Calculated properties

[revPBE] Hf1 S2 Se2 Zr1, two-dimensional crystal: computed VBM–CBM gap = 0.62 eV
[rSCAN] In1 Lu1 O7 Si2 (C2, monoclinic): computed VBM–CBM gap = 4.21 eV
[SCAN] Ag2 Au1 Sn1 (Pmm2, orthorhombic), under biaxial strain of +1.6% in the (010) plane, other dimensions fixed: computed VBM–CBM gap = 0.00 eV
[TPSS] Al2 O6 Pb1 Ti1 (R32, rhombohedral): computed VBM–CBM gap = 0.86 eV
[r²SCAN] Pd3 Ru1 (Pm3̄m, cubic): computed VBM–CBM gap = 0.00 eV
[LDA] Mo1 S3 Te1 W1 (P3m1, trigonal), under biaxial strain of -4.5% in the (0001) plane, other dimensions fixed: computed VBM–CBM gap = 0.23 eV
[HSE06] O6 Si2 Sn1 (C2, monoclinic): computed VBM–CBM gap = 5.05 eV
[HSE06] Ge4 S1 Se3 (Pm, monoclinic), at 1 GPa: computed VBM–CBM gap = 1.18 eV; vs observed: GeS0.25Se0.75 (alloy, Pnma): band gap 1.27 eV (nanostructure, diffuse reflectance)
[HSE06] Pb8 S3 Se5 (Pm, monoclinic): computed VBM–CBM gap = 0.80 eV
[HSE06] MgTi2S2Se2 (C2/m): computed VBM–CBM gap = 0.00 eV
[HSE06] Ge5 S4 Se4 Sn3, two-dimensional crystal, +2% in-plane biaxial strain: computed VBM–CBM gap = 1.34 eV
[PBE] Pb2 S1 Se1, two-dimensional crystal: computed VBM–CBM gap = 1.42 eV
[B3LYP] Al3 As2 Sb1 (I4̄m2, tetragonal): computed VBM–CBM gap = 2.45 eV
[LAK] H4 K2 Na2 S3 Se1 (Cm, monoclinic), +6.75% shear deformation between [100] and [010]: computed VBM–CBM gap = 3.59 eV
[HSE06+D3(BJ)] Cl6 K2 W1 (Fm3̄m, cubic): computed VBM–CBM gap = 0.00 eV
[PBEsol] Pb1 Se1 Sn1 Te1 (P4/mmm, tetragonal), +2% [110] uniaxial strain, lateral dimensions fixed: computed VBM–CBM gap = 0.00 eV
[PBEsol0] Al2 As3 Ga1 (P3m1, trigonal): computed VBM–CBM gap = 2.26 eV
[PBE+D3] rutile GeO₂ (P4₂/mnm, tetragonal): computed VBM–CBM gap = 1.26 eV; vs observed: band gap 4.68 eV (rutile, 10 K, optical absorption)
[PBEsol] Co5 Pd3 (Pm, monoclinic), (100) in-plane biaxial strain of +0.5%: computed VBM–CBM gap = 0.00 eV
[PBEsol] Ba1 Fe2 O6 Zr1 (R3, rhombohedral): computed VBM–CBM gap = 0.79 eV
[HSE03] Hf1 Pt1 Se4, two-dimensional crystal: computed VBM–CBM gap = 0.74 eV
[SCAN] L12 Ni3Ge (Pm-3m), at 4 GPa: computed VBM–CBM gap = 0.00 eV
[HSE06] Hf1 O6 Pb1 Ru2 (P4/mmm, tetragonal): computed VBM–CBM gap = 0.00 eV
[LDA] W2S3Se (P3m1): computed VBM–CBM gap = 0.76 eV
[LDA] Cd1 In2 (I4/mmm, tetragonal), at the lattice parameters of Hg₂Cd: computed VBM–CBM gap = 0.00 eV
[GW (G0W0 from PBE)] zinc-blende AlAs (F-43m), -1% biaxial strain in the (001) plane: computed VBM–CBM gap = 2.01 eV; vs observed: unstrained AlAs (zincblende, F-43m): band gap 2.15 eV (300 K, indirect)
[LDA] ScGaTe3 (P3m1): computed VBM–CBM gap = 0.00 eV
[WC] La1 Ni1 Si1 (I4₁md, tetragonal), (001) in-plane biaxial strain of -4.5%: computed VBM–CBM gap = 0.00 eV; vs observed: unstrained La1 Ni1 Si1 (I41md): band gap 0 eV (a metal, no gap)
[PBEsol] Si2 Ta1 Ti1 (Cmmm, orthorhombic), (001) in-plane biaxial strain of -3%: computed VBM–CBM gap = 0.00 eV
[PBE0] InAlN2 (P3m1), +1.5% biaxial strain in the (0001) plane: computed VBM–CBM gap = 2.63 eV; vs observed: Al0.5In0.5N (alloy, wurtzite, P63mc): optical gap 2.56 eV (film, sputtered on sapphire, degenerate n-type 10^20-10^21 cm-3, Burstein-Moss shifted)
[PBE] Ag2 Cu1 Sn1 (P2₁/m, monoclinic), (001) in-plane biaxial strain of +1.2%: computed VBM–CBM gap = 0.00 eV
[PBEsol] Hf1 Nb3 O8 (Immm, orthorhombic), under biaxial strain of -2.4% in the (001) plane, other dimensions fixed: computed VBM–CBM gap = 0.00 eV